DFT results

1. NaLaTa2O7 in I-4m2, pH: 7: a Pourbaix diagram (r2SCAN, with tabulated energies of ions and oxides) driving force to decompose in water at pH 7 and 1.23 V 0.10 eV per atom, share of its atoms other than O and H that dissolve or leave as gas at pH 7 and 1.23 V 33 %, volume of the solids with oxygen that it turns into at pH 7 and 1.23 V, over its own 0.7